First-principles data

[r²SCAN] Zn2GeO4 (zinc germanate) in R-3: atomic volume = 13.3 Å³/atom; vs observed: volume 13.41 Å³/atom (diffraction)
[r2SCAN+rVV10] Rh5Zn2In5 in Pmn2_1: atomic volume = 16.1 Å³/atom
[r2SCAN+rVV10] HfTe4 in P2_1/m: atomic volume = 33.2 Å³/atom
[r²SCAN] MgNi21Pt42Ag8 in P3m1: atomic volume = 14.4 Å³/atom
[r²SCAN] NaGdI4 in P2/c: atomic volume = 42.5 Å³/atom
[r²SCAN] SrCa2Al6C6 in P-3m1: atomic volume = 13.3 Å³/atom
[r²SCAN] Ra2Nb4O7 in I4/mmm: atomic volume = 15.0 Å³/atom
[r²SCAN] Li2BaGeS4 in I-42m: atomic volume = 22.6 Å³/atom
[r²SCAN] Z phase (CrNbN): atomic volume = 11.3 Å³/atom; vs observed: volume 11.36 Å³/atom (diffraction)
[r²SCAN] CaCu2O4 in Ibam: atomic volume = 12.3 Å³/atom
[r²SCAN] RbNaHo2O4 in P-6m2: atomic volume = 15.2 Å³/atom
[r2SCAN+rVV10] KHg2AlS4 in I-42m: atomic volume = 23.9 Å³/atom
[r2SCAN+rVV10] La2GaOBrF in Cmcm: atomic volume = 20.8 Å³/atom
[r2SCAN+rVV10] Hf2CI2 in C2/m, no spin: atomic volume = 23.7 Å³/atom
[r²SCAN] Ba3SrAl8 in Pmm2: atomic volume = 26.8 Å³/atom
[r²SCAN] HfPt5Al in P4/mmm: atomic volume = 16.1 Å³/atom
[HSE06] Ruddlesden-Popper strontium orthotitanate in I4/mmm: atomic volume = 13.5 Å³/atom; vs observed: volume 13.58 Å³/atom (diffraction)
[r2SCANh] Cu16B15PS32 in P-4: atomic volume = 14.4 Å³/atom
[r²SCAN] Ti2MoTc2 in R-3m: atomic volume = 15.0 Å³/atom
[r²SCAN] GeIr4Te7 in R3: atomic volume = 22.1 Å³/atom
[r²SCAN] Cu3AgBe4 in P4/mmm: atomic volume = 10.3 Å³/atom
[HSE06+D3] Na2HfCl6 (sodium hexachlorohafnate) in R-3: atomic volume = 24.8 Å³/atom
[HSE06+D3] PbThO4 in P21: atomic volume = 13.9 Å³/atom
[r2SCAN+U] tetragonal scheelite bismuth vanadate: atomic volume = 12.7 Å³/atom; vs observed: BiVO4 (Pbcn): volume 13.44 Å³/atom (diffraction)